orthorhombic W$_6$Mo [Fmmm, #69], [010] axis strained by +1.5%, remaining dimensions unchanged; DFT (PBEsol); density of states within about 0.2 eV of the Fermi level 0.475 states/eV per atom; energy relative to the unstrained cell 5.067 meV/atom; uniaxial stress, positive in tension 7.846 GPa
SnGe [F-43m]; DFT-LDA (remark: doubtful); density of states within about 0.2 eV of the Fermi level 0.076 states/eV per atom
FeCo [P-6m2], on the lattice of FePd; DFT (PBE); density of states within about 0.2 eV of the Fermi level 1.951 states/eV per atom; mean Fermi velocity 1.765 10⁵ m/s; spin polarisation near the Fermi level -82.83 %; largest spin moment on one atom 2.797 μB [observed: unstrained Fe0.5Co0.5 (alloy): ordered moment 2.9 μB (for Fe, neutron diffraction)]
trigonal CdSn$_3$O$_4$ [P3m1, #156], cell parameters taken from CdZn$_3$O$_4$; AM05; density of states within about 0.2 eV of the Fermi level 0.317 states/eV per atom
orthorhombic MnFe$_2$Pt [Pmm2, #25]; DFT (PBE); density of states within about 0.2 eV of the Fermi level 0.813 states/eV per atom; spin polarisation near the Fermi level -15.12 %; largest spin moment on one atom 3.335 μB
orthorhombic WMoPtSi$_3$ [Amm2, #38]; TPSS; density of states within about 0.2 eV of the Fermi level 0.697 states/eV per atom
Pt2Ru3 [I4/mmm], +0.8% biaxial strain in the (001) plane; DFT (PBE); density of states within about 0.2 eV of the Fermi level 1.176 states/eV per atom; energy relative to the unstrained cell 2.596 meV/atom; mean in-plane stress, positive in tension 3.543 GPa
rhombohedral NiCu$_4$ [R$\bar{3}$m, #166], shear strain of +2.4% between the [1$\bar{1}$00] and [0001] directions; DFT (PBEsol); density of states within about 0.2 eV of the Fermi level 0.472 states/eV per atom; energy relative to the unstrained cell 1.176 meV/atom
hexagonal Ga$_2$NP [P$\bar{6}$m2, #187]; optB88-vdW (remark: doubtful); density of states within about 0.2 eV of the Fermi level 0.093 states/eV per atom
tetragonal HfAu$_2$ [I4/mmm, #139]; DFT-LDA; density of states within about 0.2 eV of the Fermi level 0.487 states/eV per atom; mean Fermi velocity 3.101 10⁵ m/s
cubic Au [Fm$\bar{3}$m, #225]; r2SCAN meta-GGA; density of states within about 0.2 eV of the Fermi level 0.271 states/eV per atom; mean Fermi velocity 14.23 10⁵ m/s; shear modulus (Hill average) 18.46 GPa; Young's modulus (Hill average) 53.25 GPa; elastic constant C11 169.4 GPa; elastic constant C12 147.5 GPa [observed: shear modulus 29 GPa, Young's modulus 78 GPa (isotropic), C11 186 GPa (fcc), C12 163 GPa (single crystal, 300 K)]
tetragonal Hf$_2$AuCuSi$_4$ [P$\bar{4}$m2, #115]; DFT (PBEsol); density of states within about 0.2 eV of the Fermi level 0.401 states/eV per atom
cubic CuLi$_2$Sb [Fm$\bar{3}$m, #225], cell parameters taken from NaLi$_2$Sb; r2SCAN meta-GGA; density of states within about 0.2 eV of the Fermi level 0.348 states/eV per atom; mean Fermi velocity 5.288 10⁵ m/s; largest spin moment on one atom 0.000 μB
orthorhombic ZrWGe$_2$ [Immm, #71]; DFT (PBE); density of states within about 0.2 eV of the Fermi level 0.522 states/eV per atom; mean Fermi velocity 5.798 10⁵ m/s
trigonal HfTa$_2$O$_6$ [P$\bar{3}$m1, #164], cell parameters taken from HfZr$_2$O$_6$; DFT (PBE); density of states within about 0.2 eV of the Fermi level 0.424 states/eV per atom
cubic ordered Zr$_{0.25}$Ti$_{0.75}$N [Pm$\bar{3}$m, #221], under uniaxial strain of -1% in the [001] direction; DFT (PBEsol); density of states within about 0.2 eV of the Fermi level 0.410 states/eV per atom; energy relative to the unstrained cell 1.474 meV/atom; uniaxial stress, positive in tension -5.075 GPa
tetragonal ZrCuPb$_2$ [P4/nmm, #129], +3.6% (001) biaxial strain; DFT (PBE); density of states within about 0.2 eV of the Fermi level 0.548 states/eV per atom
NbW$_2$S$_6$, nanosheet, uniaxial strain ε$_{xx}$ = -2.4%, x ∥ shortest lattice vector; DFT (PBEsol); density of states within about 0.2 eV of the Fermi level 0.420 states/eV per atom
tetragonal Sr$_2$NbSnO$_6$ [P4/mmm, #123]; revPBE; density of states within about 0.2 eV of the Fermi level 0.331 states/eV per atom
hexagonal MoReS$_4$ [P$\bar{6}$m2, #187]; DFT-LDA; density of states within about 0.2 eV of the Fermi level 0.560 states/eV per atom
orthorhombic PtPdGe$_2$ [Pmn2$_1$, #31], [100] axis strained by +2%, remaining dimensions unchanged; AM05; density of states within about 0.2 eV of the Fermi level 0.298 states/eV per atom
tetragonal WCu [P4/nmm, #129]; r2SCAN meta-GGA; density of states within about 0.2 eV of the Fermi level 0.497 states/eV per atom; mean Fermi velocity 4.456 10⁵ m/s
orthorhombic ordered Sb$_{0.5}$PAs$_{0.5}$Ga [Imm2, #44], (100) in-plane biaxial strain of -3%, no out-of-plane cell relaxation; DFT (PBE); density of states within about 0.2 eV of the Fermi level 0.179 states/eV per atom; energy relative to the unstrained cell 19.77 meV/atom; mean in-plane stress, positive in tension -4.674 GPa
tetragonal Ca$_2$MgPbGe$_2$ [P$\bar{4}$m2, #115], (110) in-plane biaxial strain of +2.4%, no out-of-plane cell relaxation; r2SCAN meta-GGA (remark: doubtful); density of states within about 0.2 eV of the Fermi level 0.152 states/eV per atom
monoclinic TaWTiN$_3$ [Cm, #8], under uniaxial strain of +0.5% in the [010] direction; DFT (PBE) (remark: doubtful); density of states within about 0.2 eV of the Fermi level 0.095 states/eV per atom
monoclinic ordered CoGe$_{0.4}$Si$_{0.6}$ [C2/m, #12], -0.75% (001) biaxial strain; DFT (PBEsol); density of states within about 0.2 eV of the Fermi level 0.582 states/eV per atom; spin polarisation near the Fermi level -4.75 %; largest spin moment on one atom 0.545 μB; energy relative to the unstrained cell 0.741 meV/atom; mean in-plane stress, positive in tension -1.182 GPa
ZrNb2N3 [P-3m1]; r2SCAN meta-GGA; density of states within about 0.2 eV of the Fermi level 0.410 states/eV per atom
Pt2NiCu3 [P-3m1]; DFT-LDA; density of states within about 0.2 eV of the Fermi level 0.868 states/eV per atom; spin polarisation near the Fermi level -48.82 %; largest spin moment on one atom 0.672 μB
hexagonal GdRh$_5$ [P6/mmm, #191]; DFT (PBEsol); density of states within about 0.2 eV of the Fermi level 1.246 states/eV per atom; spin polarisation near the Fermi level 2.60 %
tetragonal TiHfCN [P4/mmm, #123], +0.75% (001) biaxial strain; r2SCAN meta-GGA; density of states within about 0.2 eV of the Fermi level 0.279 states/eV per atom; mean Fermi velocity 7.035 10⁵ m/s; energy relative to the unstrained cell 2.415 meV/atom; mean in-plane stress, positive in tension 4.917 GPa
tetragonal VCoB$_2$ [I$\bar{4}$m2, #119], cell parameters taken from MnCoB$_2$; DFT (PBEsol); density of states within about 0.2 eV of the Fermi level 0.457 states/eV per atom
orthorhombic PbSiGe$_2$ [Pmm2, #25]; RPBE (remark: doubtful); density of states within about 0.2 eV of the Fermi level 0.092 states/eV per atom